crystal	symmetry	system	functional	remark	result	measured
LiFe₃O₅	P2₁	-	r2SCAN+U	-	calculated minimum direct band gap 2.83 eV	-
K₂TaNbSe₆	Cm	-	r²SCAN	-	formation energy -1.11 eV per atom	-
Cs2TlNiO4	P-1	-	r2SCAN+U	-	calculated minimum direct band gap 2.02 eV	-
CoO₂	Pna2₁	-	r2SCAN+U	-	formation energy -0.64 eV per atom	-
AlSbO₄	P4̄2₁m	-	r2SCANh	-	calculated electronic band gap 3.64 eV	-
Eu₃Al₂P₄	C2/c	-	r2SCAN+rVV10	-	formation energy -1.21 eV per atom	-
Er3NiAl2Si3	Amm2	-	r²SCAN	4f moments left out	net magnetic moment μ 0.00 μB per atom	-
CaS2O7	C2	-	r²SCAN	-	calculated electronic band gap 6.52 eV	-
beta-WB	Cmcm	-	r²SCAN	-	crystallographic density Dx 15.62 g/cm³; cohesive energy per atom 7.44 eV per atom; N(EF) 0.38 per eV per atom	density = 15.72 g/cm³ (β, orthorhombic); WB (tetragonal, I41/amd): cohesive energy = 7.73 eV per atom (atomization energy from thermochemical data at 298 K)
Ba₂ZrTcO₆	I4/mcm	-	r²SCAN	-	V/N 14.0 Å^3/atom	-
NaFe₁₁O₁₇	R3m	-	r2SCAN+U	-	V/N 12.5 Å^3/atom	-
Ba₂Pd₄Ag₃In₃	Pmm2	-	r²SCAN	-	net magnetic moment μ 0.00 μB per atom	-
BiCrO₃	Cmcm	-	r2SCAN+U	-	largest local moment 2.45 μB; spontaneous magnetization 0.00 T; energy of the lowest non-ferromagnetic order relative to the ferromagnetic state -1 meV per magnetic atom	BiCrO3 (C2/c): saturation moment per atom = 0.01 μB (in a saturating field, approximate weak net moment of antiferromagnet, below 120 K); BiCrO3 (monoclinic distorted perovskite, C2/c): ordered moment = 2.55 μB (powder, for Cr, neutron diffraction)
Bi₂Se₂S	R3̄m	-	HSE	-	calculated minimum direct band gap 0.81 eV	-
Ti₇In₂B₁₀	P6̄m2	-	GGA-PBE	-	formation energy -0.89 eV per atom	-
InAl3Te6	Cm	-	r²SCAN	-	incompressibility 16 GPa	-
GaTaO₄	Cmmm	gap: HSE06, wavelength: 589, thickness: 500	r2SCAN with independent particles and HSE06's gap, at long wavelengths	-	zero-frequency IPA refractive index n(0) 2.09; IPA birefringence Δn(0) in the static limit 0.173	-
Hf₅Ir₃B	P6₃/mcm	-	r2SCAN+rVV10	-	formation energy -0.79 eV per atom	-
Tb2CH2	P-3m1	-	GGA-PBE	-	formation energy -0.51 eV per atom	-
scacchite (MnCl₂)	-	-	HSE	-	calculated minimum direct band gap 5.10 eV	-
Ti₅Al₃N	P6₃/mcm	-	r²SCAN	-	largest local moment 0.43 μB; spontaneous magnetization 0.00 T; modulus of the electron spin polarization P(EF) 0.0 %; energy of the lowest non-ferromagnetic order relative to the ferromagnetic state -6 meV per magnetic atom	-
KNa2MnF6	P-3	-	r2SCAN+U	-	V/N 13.5 Å^3/atom	-
Cs₂CuInCl₆	P3̄m1	-	r2SCAN+rVV10	-	crystallographic density Dx 3.97 g/cm³; decomposition energy ΔEd (compound minus competing phases) 28 meV atom⁻¹; cohesive energy per atom 3.32 eV per atom	-
PtBrCl	P-1	-	HSE06+D3	-	calculated minimum direct band gap 2.45 eV; crystallographic density Dx 7.00 g/cm³; decomposition energy ΔEd (compound minus competing phases) 27 meV atom⁻¹	-
BaAl₂Se₂S₂	Fddd	-	HSE	-	calculated minimum direct band gap 4.18 eV; crystallographic density Dx 3.61 g/cm³; decomposition energy ΔEd (compound minus competing phases) 11 meV atom⁻¹	-
Na₄FeBi₄As	I4/mmm	-	GGA-PBE	-	net magnetic moment μ 0.13 μB per atom	-
NiPdO₃	R3̄	-	r2SCAN+rVV10	-	crystallographic density Dx 7.01 g/cm³; decomposition energy ΔEd (compound minus competing phases) -3 meV atom⁻¹; cohesive energy per atom 4.43 eV per atom	-
Li₂CaMgF₆	P2₁	-	HSE	-	calculated electronic band gap 9.81 eV	-
NaVW₂O₈	P2/c	-	r2SCAN+U	-	calculated minimum direct band gap 1.70 eV	-
AlOs₂O₆	P2₁/m	-	r²SCAN	the magnetic order is undecided	largest local moment 0.18 μB; spontaneous magnetization 0.10 T; modulus of the electron spin polarization P(EF) 33 %; energy of the lowest non-ferromagnetic order relative to the ferromagnetic state 1 meV per magnetic atom	-
NaV₂F₆	P312	-	r2SCAN+U	-	largest local moment 2.20 μB; spontaneous magnetization 0.55 T; energy of the lowest non-ferromagnetic order relative to the ferromagnetic state 7.3 meV per magnetic atom	-
Li₃W₂N₄	R3̄m	-	r²SCAN	-	crystallographic density Dx 8.27 g/cm³; cohesive energy per atom 5.10 eV per atom; N(EF) 0.134 per eV per atom	-